Computed values

Formula	Symmetry	System	Method	Remark	Result	lab value
orthorhombic Ba2CuO3	#71	uniaxial [001] strain of +0.5%	HSE	-	DOS near E_F (about ±0.2 eV) 0.089 states/eV per atom; strain energy 0.164 meV/atom; σ (uniaxial, tension positive) 0.556 GPa	-
hexagonal NaCaLuH6	#174	-	HSE06+BSE	doubtful	exciton binding energy (lowest direct state) 0.493 eV; E_opt (first bright exciton) 4.232 eV; refractive index at λ = 589 nm from the Bethe–Salpeter equation 2.342	-
hexagonal TiHf2B6	#191	using the ScHf2B6 cell parameters	r²SCAN+D3(BJ)-ATM	-	theoretical bandgap energy 0.00 eV	-
tetragonal ordered Ga0.75Al0.25Sb	#115	-	HSE	-	theoretical bandgap energy 1.02 eV	-
tetragonal ordered Ga0.5Al0.5N	#123	under 12 GPa	HSE	without LO-TO splitting	highest-frequency Γ mode without LO–TO splitting 720 cm⁻¹	-
tetragonal LaScCu2	#123	using the LaScZn2 cell parameters	r²SCAN	without LO-TO splitting	highest-frequency Γ mode without LO–TO splitting 175 cm⁻¹	-
monoclinic CaSnAs2O8	#12	-	GGA-PBEsol	-	Debye characteristic temperature from elastic data 409.6 K	-
trigonal CsPbIrH6	#156	-	r²SCAN	-	effective mass of electrons 0.96 mₑ	-
YZnGa3	I4mm	-	vdW-DF3-opt1	-	cell volume per atom 18.2 Å3/atom	-
tetragonal Ga2AlPAs2	#119	under 2 GPa	GFN1-xTB (tight binding)	-	cell volume per atom 22.0 Å3/atom	-
tetragonal TiSiC2	#115	-	HSE	-	theoretical bandgap energy 1.55 eV	-
tetragonal CuGa3P2S2	#115	-	GGA-PBEsol	-	Debye characteristic temperature from elastic data 395.3 K	-
hexagonal YAl2	#191	biaxial ε_∥ = -2%, (0001) plane	r²SCAN	without LO-TO splitting	highest-frequency Γ mode without LO–TO splitting 405 cm⁻¹	-
NbRh3	Pm-3m	-3% biaxial strain in the (110) plane	PET-OMat-S (machine-learned potential)	-	cell volume per atom 14.2 Å3/atom	unstrained NbRh3 (Pm-3m): volume = 14.34 Å³/atom (diffraction)
monoclinic MoNi	#11	-	r²SCAN	-	Debye characteristic temperature from elastic data 431.6 K	-
NbS2	P63/mmc	-	HSE06+D3(BJ)	-	cell volume per atom 17.6 Å3/atom	-
cubic TaIrCu4	#216	-	GGA-PBEsol	-	compression modulus 238 GPa	-
YHf2	R-3m	-	GGA-PBEsol	doubtful	ħω_p,c 3.467 eV	-
Mg3Cd3S4Se2	P4mm	-	PET-OMat-S (machine-learned potential)	-	cell volume per atom 20.4 Å3/atom	-
h-BN	-	-	HSE06+BSE	-	exciton binding energy (lowest direct state) 0.850 eV; E_opt (first bright exciton) 5.195 eV; refractive index at λ = 589 nm from the Bethe–Salpeter equation 2.187	exciton binding energy = 149 meV (hBN, single crystal, optical absorption and cathodoluminescence), refractive index = 1.8 (hexagonal)
RbPbSbCl6	P312	at 0.5 GPa	r²SCANh	-	theoretical bandgap energy 3.85 eV	-
rhombohedral Cd3ZnSeTe3	#160	biaxial ε_∥ = -2.25%, (10-10) plane	GGA-PBEsol	-	lowest optical-branch frequency at the BZ center (negative for an imaginary mode) 20.61 cm⁻¹	-
rhombohedral RbLi2Sb	#160	-	WC	-	hole effective mass m_h* harmonically averaged over directions 0.406 mₑ	-
orthorhombic CdBe4S2Se3	#44	-	HSE	-	theoretical minimum direct energy gap 3.151 eV	-
monoclinic Cs2HgBr3Cl	#8	-	r²SCAN+SOC	-	theoretical bandgap energy 2.50 eV	-
tetragonal YInAl2N4	#82	biaxial ε_∥ = +4.5%, (001) plane	PET-OMAD-S+D3(BJ) (machine-learned potential)	-	lowest optical-branch frequency at the BZ center (negative for an imaginary mode) 151.3 cm⁻¹	-
tetragonal Ti2Ge	#139	-	r²SCAN	-	phonon resistivity ρ_ph perpendicular to c at T = 300 K 65.51 micro-ohm cm; phonon-limited electrical resistivity ρ_c at 300 K 33.80 micro-ohm cm; λ_e-ph 0.259; electronic mean free path ℓ at 300 K 6.816 nm	-
tetragonal Hf2Mn	#139	using the Ta2Mn cell parameters	HSE	-	theoretical bandgap energy 0.00 eV	-
monoclinic InAl3N3Sb	#6	-	GGA-PBEsol	-	volumetric mass density 4.830 g cm⁻³; average nearest-neighbor distance ⟨d_NN⟩ 2.005 Å; lattice parameter a 6.112 Å; b-axis length 3.251 Å; unit-cell edge length c 6.222 Å; conventional unit-cell parameter β 91.12 °	-
monoclinic MoAs2	#12	biaxial ε_∥ = -0.8%, (001) plane	r²SCAN	-	lowest optical-branch frequency at the BZ center (negative for an imaginary mode) 142.8 cm⁻¹	-
trigonal Mo2C	#162	-	TM	-	cell volume per atom 12.4 Å3/atom	-
orthorhombic BaSr3SbBr5	#44	biaxial ε_∥ = -0.8%, (010) plane	GGA-PBEsol	-	lowest optical-branch frequency at the BZ center (negative for an imaginary mode) 34.90 cm⁻¹	-